Simulation summary

According to r²SCAN, BaGeIn2 (Cmcm) has a cell volume per atom of 30 A^3/atom.

At the r²SCAN level, CeCu4Hg (F-43m) shows a cell volume per atom of 16 A^3/atom.

At the r²SCAN level, Na2O4TiZn (I-4) shows a cell volume per atom of 14 A^3/atom.

According to r2SCAN+rVV10, Li2PuBr6 (P-31m) has a cell volume per atom of 28 A^3/atom.

At the r2SCAN+rVV10 level, Br6InNaTh (P-31c) shows a cell volume per atom of 36 A^3/atom.

According to r²SCAN, MgRh2In2 (P4/mbm) has a cell volume per atom of 18 A^3/atom.

At the r2SCAN+U+rVV10 level, CeCl6InMn (P-31c) shows a cell volume per atom of 30 A^3/atom.

According to r2SCAN+rVV10, Cs2ErPrSe4 (P2/m) has a cell volume per atom of 33 A^3/atom.

According to r²SCAN, B2Ga4O9 (C2/m) has a cell volume per atom of 12 A^3/atom.

At the r²SCAN level, Ge2HfTa2Zr (I4mm) shows a cell volume per atom of 18 A^3/atom.

At the r²SCAN level, ScNi2Si3 (I4/mmm) shows a cell volume per atom of 14 A^3/atom.

As measured, Ca2H2S2O9 (C2) has a volume of 11.76 Å³/atom (diffraction). At the r²SCAN level, beta-Ca2(SO4)2·H2O shows a cell volume per atom of 12 A^3/atom.

At the r²SCAN level, ZrRu5Ga4 (P4/mmm) shows a cell volume per atom of 14 A^3/atom.

At the r²SCAN level, In2Rh2Zn (Immm) shows a cell volume per atom of 17 A^3/atom.

According to r2SCAN+rVV10, Br3FPu2 (C2/m) has a cell volume per atom of 29 A^3/atom.

At the r2SCAN+rVV10 level, GdInPo2 (R-3m) shows a cell volume per atom of 36 A^3/atom.

According to r²SCAN, Fe7Zr2 (C2/m) has a cell volume per atom of 14 A^3/atom.

According to r2SCAN+rVV10, C15H13ClI2N2O3 (P-1) has a cell volume per atom of 12 A^3/atom.

According to r²SCAN, MnAlSi (I4mm) has a cell volume per atom of 12 A^3/atom.

At the r²SCAN level, CuHf3Zn3 (Imm2) shows a cell volume per atom of 17 A^3/atom.

In experiments on C2H8INS (P21/c), the volume is 11.91 Å³/atom (150 K, diffraction). At the r2SCAN+rVV10 level, C2H8INS (P2_1/c) shows a cell volume per atom of 12 A^3/atom.

Experiment gives C14H16 (P-1) a volume of 8.60 Å³/atom (173 K, diffraction). According to r2SCAN+rVV10, C14H16 (P-1) has a cell volume per atom of 8 A^3/atom.

According to r2SCAN+rVV10, Al2Ba2Sb3 (C2/m) has a cell volume per atom of 33 A^3/atom.

At the r2SCAN+rVV10 level, La3S6Sn (Cmc2_1) shows a cell volume per atom of 27 A^3/atom.

At the r2SCAN+U level, Ba2PuSbO6 (C2/m) shows a cell volume per atom of 16 A^3/atom.

According to r²SCAN, Ti2InSb3 (P-4m2) has a cell volume per atom of 22 A^3/atom.

According to r²SCAN, LaMgSn2 (P4/mmm) has a cell volume per atom of 27 A^3/atom.

According to r²SCAN, AmFrNb2O7 (Pmc2_1) has a cell volume per atom of 16 A^3/atom.

According to r²SCAN, La5MgCo2 (Immm) has a cell volume per atom of 29 A^3/atom.

At the r²SCAN level, AgRh5Zn6 (Immm) shows a cell volume per atom of 14 A^3/atom.

According to r²SCAN, V3Mo7 (C2/m) has a cell volume per atom of 15 A^3/atom.

According to r²SCAN, GaIr2Zr (I4/mmm) has a cell volume per atom of 16 A^3/atom.